Computed values

DFT (PBE) predicts that MoP [P-6m2] (remark: without LO-TO splitting) has a maximum zone-center phonon frequency (no LO-TO splitting) of 399 cm-1. When it is measured, the highest zone-centre phonon is 409 cm⁻¹ (single crystal, Raman at room temperature).
DFT (PBEsol) gives Zr4CN2 [I4/mmm] (+2% uniaxial strain along [110]) an electronic density of states near the Fermi level (within about 0.2 eV) of 0.522 states/eV per atom, an energy relative to the unstrained structure of 4.118 meV atom⁻¹ and a stress along the uniaxial loading direction (positive for tension) of 4.833 GPa.